LaNiAu$_{2}$ (space group Cmcm, no. 63) / DFT-r2SCAN / atomic volume 19.7 Å³/atom
KSrTbWO$_{6}$ (space group F$\bar{4}$3m, no. 216) / DFT-HSE06 (remark: 4f levels left out) / computed band-gap energy 3.95 eV
NaCaAs (space group P4/nmm, no. 129), (102) face / r²SCAN+rVV10 (remark: perhaps lowered by a distortion) / surface energy γ 0.41 J/m2
YNi$_{5}$Al$_{7}$ (space group Imm2, no. 44) / DFT-r2SCAN / mass density 5.30 g/cm³ / signed distance to the hull of all other phases (positive above) 60 meV atom⁻¹ / cohesive energy 4.65 eV per atom / electronic DOS g(E$_{F}$) 0.32 per eV per atom
Cd$_{4}$ZnS$_{5}$ (space group R3m, no. 160) / r²SCAN, without spin-orbit coupling, over all directions / conduction-band effective mass 0.17 m_e
orthorhombic zinc silicon nitride (space group Pna2$_{1}$, no. 33) / HSE06 with spin-orbit coupling where it matters, at 300 K / HSE06 electron DOS mass 0.35 m_e
PdZrF$_{6}$ (space group R$\bar{3}$, no. 148) / the spin-polarised Bethe-Salpeter equation (on G0W0's levels from HSE06) / E$_{dd}$ (lowest exciton, BSE) 0.91 eV
Ti$_{3}$Sn$_{7}$O$_{20}$ (space group Cmmm, no. 65) / r²SCAN+rVV10 / mass density 6.22 g/cm³ / signed distance to the hull of all other phases (positive above) 28 meV atom⁻¹ / cohesive energy 5.55 eV per atom
K2NiF4-type Ba$_{2}$ZrO$_{4}$, pH: 7 / a Pourbaix diagram (r²SCAN, with tabulated energies of ions and oxides) / Gibbs free energy relative to the stable Pourbaix phases at 1.23 V and pH 7 0.49 eV per atom / fraction of non-O, non-H atoms dissolved or released as gas at pH 7 and 1.23 V 67 % / volume of O-bearing solid corrosion products normalized to the volume of material consumed (pH 7, 1.23 V) 0.3
Zr$_{2}$Co$_{17}$ (space group R$\bar{3}$m, no. 166), (02$\bar{2}$1) face / DFT-r2SCAN / surface energy γ 2.44 J/m2
DyRhGe (space group Pnma), (101) surface / DFT-r2SCAN / H$_{2}$O adsorption energy using the regularized-restored SCAN (r²SCAN) functional -0.96 eV / NH$_{3}$ adsorption energy using the regularized-restored SCAN (r²SCAN) functional -1.04 eV / r2SCAN adsorption energy difference (H$_{2}$O minus NH$_{3}$) 0.080 eV
TaGa (space group Cmcm, no. 63) / r²SCAN+rVV10 / E$_{f}$ -0.29 eV per atom
TiNbSbO$_{6}$ (space group Cc, no. 9) / DFT-HSE06 / computed lowest direct bandgap 3.51 eV / computed band gap in the presence of spin-orbit coupling 3.48 eV / mass density 5.37 g/cm³ / signed distance to the hull of all other phases (positive above) 19 meV atom⁻¹
MnFe3Si4 (space group R3) / DFT-r2SCAN / incompressibility 210 GPa
Ca2In (space group Pnma) / RPBE (remark: −1.99 eV on another face) / ΔE_OH* (RPBE) -2.34 eV
Zr$_{4}$C$_{3}$N (space group R$\bar{3}$m, no. 166) / OFR2 / atomic volume 12.7 Å³/atom